DFT results

## monoclinic BeZn2TeSe2 (Cm, No. 8)
r2SCAN meta-GGA results
transverse speed of sound in a polycrystal: 2.525 km/s
elastic Debye temperature: 295.6 K

## triclinic ordered InSe0.25S0.75 (P1, No. 1)
HSE06+D3 results
remark: doubtful: it relaxed to a cell whose proportions differ from the given one's by over 8%
energy of mixing from InSe and InS in the C2/m structure: 2.605 meV/atom

## monoclinic TiSn3S3Se5 (Pm, No. 6), 2D sheet, 1-layer-thick film
HSEsol+SOC results
calculated smallest direct gap: 0.966 eV

## NbNi3 (P63/mmc)
PET-OMat-S (machine-learned potential) results
bulk modulus: 214 GPa

## cubic ordered Sr0.75Ca0.25Se (Pm-3m, No. 221), Ag_Sr defect, 1 in every 12 substituted
DFT (PBEsol) results
net spin moment of the cell: 1 μB
largest spin moment on one atom: 0.172 μB

## Sc5S2 (C2/c), (001) surface, 9.3 Å film
DFT (PBEsol) results
work function: 3.35 eV

## orthorhombic Ta5Al3 (Fmmm, No. 69), Hf_Ta defect (14-fold site), 1 in every 20 substituted
MS0 results
remark: doubtful: it includes the strain energy of another functional's geometry
substitution energy: 0.16 eV

## L11 PtCu (R-3m)
MS-B86bl results
density of states within about 0.4 eV of the Fermi level: 0.532 states/eV per atom

## monoclinic W3MoSSe7 (Pm, No. 6), W_Se⁰ defect (site 4 of 7), 24 atoms per supercell
r²SCAN+rVV10 results
net spin moment of the cell: 2 μB
largest spin moment on one atom: 1.200 μB

## monoclinic WP2 (C2/m, No. 12)
SCAN results
remark: doubtful: the average over energy may be far from the value at the Fermi level itself, and can even change the other way
density of states within about 0.4 eV of the Fermi level: 0.286 states/eV per atom

## trigonal Ta2NbWC2 (P3m1, No. 156), (11-20) face, 4.6 Å slab
vdW-DF3-opt2 results
work function: 3.92 eV

## Mg2OS (Pmmn), P substituting for S, 1 in 8
TASK results
net spin moment of the cell: 0.985 μB
largest spin moment on one atom: 0.315 μB

## trigonal PdNiCuIn2 (P3m1, No. 156), (11-20) face, 8.6 Å slab
TM results
calculated band gap: 0.00 eV

## ZrTeS4, sheet
HLE17 results
electron affinity: 6.20 eV

## D019 MoIr3, (10-10) face, 14.2 Å slab
r²SCAN+SOC results
remark: doubtful: it includes the strain energy of another functional's geometry
surface energy: 3.03 J/m2

## tetragonal ordered Mg0.25Zn0.75S (I-42m, No. 121), Sb_S defect, 1 in every 16 substituted
r2SCAN meta-GGA results
lattice constant a: 5.465 Å
lattice constant c: 11.13 Å
mean distance from the doped site to its 4 nearest neighbours: 2.599 Å
change in volume per atom: 2.479 %

## hexagonal Au3Ag2In3 (P6_3/mcm, No. 193)
HSE12s results
density of states within about 0.4 eV of the Fermi level: 0.232 states/eV per atom

## gamma-Si3N4 (Fd-3m, No. 227)
HSE06 hybrid DFT results
calculated widest gap near the Fermi level: 4.792 eV
calculated gap between filled and empty levels: 4.792 eV
measured: band gap 5.05 eV

## monoclinic Sc8Ag3AuHg2Al2 (Cm, No. 8)
r2SCAN meta-GGA results
density: 6.860 g/cm³
mean distance to the nearest neighbour: 2.894 Å
lattice constant a: 16.18 Å
lattice constant b: 4.843 Å
lattice constant c: 8.377 Å
β of the conventional cell: 100.1 °

## monoclinic In3Ga2As4Sb (Cm, No. 8), (010) face, 6.4 Å slab
HSE06 hybrid DFT results
surface energy: 0.57 J/m2

## trigonal ordered Si0.5Ge0.125Sn0.375 (P3m1, No. 156), V_Si⁰ defect (site 3 of 4), 32-atom host supercell, chemical potentials taken from the elemental phases
DFT (PBEsol) results
formation energy: 1.62 eV

## orthorhombic NaH3O2 (Pbca, No. 61)
r²SCAN+D3(BJ) results
remark: doubtful
hole mass (harmonic mean over directions): 6.756 m_e

## tetragonal YSc2In2N5 (I4/mmm, No. 139), (110) face, 4.6 Å slab
HSE06 hybrid DFT results
calculated band gap: 1.03 eV

## orthorhombic Li2SiS3 (Cmc2_1, No. 36)
PET-OMAD-S (machine-learned potential) results
bulk modulus: 39 GPa

## tetragonal YScZn6 (P4/mmm, No. 123), Ag_Zn defect (next to 2 Sc, 2 Y and 10 Zn), 1 in every 24 substituted
HSE06 hybrid DFT results
density of states within about 0.4 eV of the Fermi level: 0.242 states/eV per atom

## PtCu3 (Pm-3m), Pb substituting for Pt, 1 in 8
DFT (PBEsol) results
density of states within about 0.4 eV of the Fermi level: 0.321 states/eV per atom

## monoclinic SrNi2In2 (C2/m, No. 12), (110) face, 11.4 Å slab
r2SCAN meta-GGA results
mean distance to the nearest neighbour: 2.571 Å
distance between the film's outermost nuclei: 10.20 Å
shortest distance between two atoms: 2.325 Å

## A15 Cr3Ir, Ta_Cr defect, 1 in every 24 substituted
HSE06 hybrid DFT results
density of states within about 0.4 eV of the Fermi level: 0.824 states/eV per atom

## tetragonal MgIrZn2 (I4/mmm, No. 139), (100) face, 7.6 Å slab
DFT-LDA results
remark: doubtful: it includes the strain energy of another functional's geometry
surface energy: 2.08 J/m2

## monoclinic K2Sn2S5 (C2/c, No. 15), V_S⁰ defect (site 1 of 3), 36 atoms per supercell
RS-DDH results
calculated widest gap near the Fermi level: 1.746 eV
calculated gap between filled and empty levels: 1.746 eV
measured: undoped K2Sn2S5 (monoclinic, C2/c): band gap 2.36 eV

## tetragonal ordered TiIn0.5Ga0.5 (P4/mmm, No. 123)
BEEF-vdW results
density of states within about 0.4 eV of the Fermi level: 0.772 states/eV per atom

## ScCu5 (F-43m), Ta substituting for Sc, 1 in 4
HSE12s results
density of states within about 0.4 eV of the Fermi level: 0.386 states/eV per atom